formula  space group  system  observed  theory  remark  result
Y16Zr21N40  R-3m  -  -  GGA-PBEsol  with most of the surface rearranged  ⟨γ⟩_Wulff 1.16 J/m2; area fraction of the dominant facet family in the Wulff shape 70 %; degree of flatness of the equilibrium particle shape 1.77; elongation of the equilibrium morphology 1; equilibrium morphology sphericity 0.80; energy of formation of a 5 nm nanocrystal -1.693 eV/atom
Be4Al6O12S  I-43m  sulfur vacancy (V_S)  -  r2SCAN, against HSE06's band edges  -  donor ionization energy 0.66 eV; ionisation energy of the defect's deepest level with respect to the closer band edge 1.17 eV
LuCuS2  P3m1  -  -  r²SCAN  -  magnetic moment per atom 0.00 Bohr magnetons per atom
FePd  P-3m1  -  -  r²SCAN  -  mass per unit volume 9.83 g/cm³; cohesive energy 4.46 eV/atom; DOS at the Fermi level 0.485 per eV per atom
Be2TeSe  Pna2_1  -  -  HSE06+D3  -  calculated Eg 3.26 eV
Cs2HgSe  Fm-3m  neutral selenium vacancy (V_Se), Se-rich  -  r2SCAN+rVV10  -  defect formation energy 3.73 eV
Zr7WB16  P6/mmm  -  -  LDA  -  volume 9.7 Å³ per atom
PbHfO3  Pnma  -  PbHfO3 (Pbam): volume = 13.97 Å³/atom (diffraction)  GGA-PBEsol  -  volume 13.7 Å³ per atom
NiGaSi  P4/nmm  -  -  r²SCAN  -  magnetic moment per atom 0.00 Bohr magnetons per atom
MgCrZr2N4  I4/mmm  -  -  r²SCAN  -  magnetic moment per atom 0.37 Bohr magnetons per atom
Cs2AgLuCl6  Fm-3m  -  -  a fit to the RPA's screening (on r2SCAN's bands)  -  range-separation parameter of the model dielectric function 1.28 Å⁻¹
LaTl7  Fm-3m  -  -  r²SCAN  -  bulk modulus 41 GPa